Calculated properties

compound	symmetry	case	theory	remark	result	experiment
demicheleite-(Cl) (BiSCl)	Pnma	-	r2SCAN+rVV10	-	binding energy Eb between chains 330 meV/Å; binding energy per unit chain length with the dispersion term omitted 182 meV/Å	-
MnCuP	Pnma	-	r2SCAN meta-GGA	-	computed band-gap energy 0.00 eV	-
Mg₂TiB₆ (magnesium titanium boride)	P6/mmm, no. 191	-	DFT (PBE)	-	magnetic moment 0.00 μ_B/atom	-
Pm₄Lu₂O₉ (promethium lutetium oxide)	C2/m, no. 12	-	HSE06 hybrid DFT	4f levels left out	computed smallest valence-to-conduction band separation at the same k-point 5.24 eV	-
CsCdScS₃ (cesium cadmium scandium sulfide)	R3m, no. 160	-	HSE06 hybrid DFT	-	computed smallest valence-to-conduction band separation at the same k-point 3.22 eV	-
UNiSi (uranium nickel silicide)	Pnma, no. 62	compare: mixture	LDA against the same mixture	-	ΔE_LDA vs. competing-phase mixture -15 meV per atom	-
alpha-NaFeO2-type SrHfN2	R-3m	compare: structure	PBEsol against the same structure	-	PBEsol energy relative to the lower-energy structure in its trial report -14 meV per atom	-
GeNb₂O₇	C2/c, no. 15	-	DFT (PBEsol)	-	density 5.56 g/cm³	-
K₂PdTe₂ (potassium palladium telluride)	Immm, no. 71	-	r2SCAN+rVV10	-	density 4.58 g/cm³; E_compound − E_competing phases -32 meV per atom; E_coh 3.19 eV per atom	-
YbNiAl₂ intermetallic	Cmcm, no. 63	-	the Hubbard-I limit (on PBEsol, with multiplets scaled to measurement)	-	f-ion valence in the Hubbard-I approximation 3; Hubbard-I excitation energy for fⁿ → fⁿ⁺¹ + valence-band hole 0.5 eV	-
Cr2Co4GeTe	P4/mmm	-	DFT (PBE)	-	largest atomic magnetic moment 2.82 μB; μ0M 1.13 T; Fermi-level spin polarization magnitude 77 %; energy change from FM to the most stable non-FM ordering 47 meV per magnetic atom	-
dysprosium metaborate	P2₁/c, no. 14	-	r2SCAN+rVV10	4f moments left out	magnetic moment 0.00 μ_B/atom	-
SrAcCo₂O₆ (strontium actinium cobalt oxide)	I4̄m2, no. 119	-	r2SCAN meta-GGA	-	magnetic moment 0.50 μ_B/atom	-
ThCr2Si2-type GdIr₂Si₂	-	-	r2SCAN meta-GGA	-	magnetic moment 0.00 μ_B/atom	-
anti-CdCl2-type Cs2O	R-3m	-	r2SCAN+rVV10	-	average volume per atom 31.9 Å^3/atom	volume = 33.10 Å³/atom (diffraction)
Cu2FeGeSe4	I-42m	-	r2SCAN meta-GGA	-	average volume per atom 21.7 Å^3/atom	-
AlGeSbO6	P312	-	r2SCAN meta-GGA	-	computed band-gap energy 2.14 eV	-
RbTiO₂F	P4/mmm, no. 123	-	r2SCAN+rVV10	-	bulk modulus K 146 GPa	-
potassium chromite	R3m, no. 160	-	r2SCAN meta-GGA	-	density 4.26 g/cm³; E_compound − E_competing phases 24 meV per atom; E_coh 4.63 eV per atom	-
zinc-blende BePo	F-43m	-	HSE06 hybrid DFT	-	computed smallest valence-to-conduction band separation at the same k-point 2.53 eV; density 7.25 g/cm³; E_compound − E_competing phases -152 meV per atom	density = 7.3 g/cm³ (sphalerite)
LiCd₁₃Ti₆Cl₃₈ (lithium cadmium titanium chloride)	R3̄, no. 148	-	r2SCAN meta-GGA	-	E_form -1.48 eV per atom	-
CaMgMnBi₂ intermetallic	P3̄m1, no. 164	-	r2SCAN meta-GGA	-	average volume per atom 29.2 Å^3/atom	-
UIrSi (uranium iridium silicide)	Pnma, no. 62	-	r2SCAN meta-GGA	-	density 14.00 g/cm³; E_compound − E_competing phases 14 meV per atom; E_coh 6.59 eV per atom; density of states at the Fermi level 0.69 per eV per atom	-
Li₂TlCuF₆ (lithium thallium copper fluoride)	R3̄, no. 148	-	r2SCAN meta-GGA	-	E_form -2.36 eV per atom	-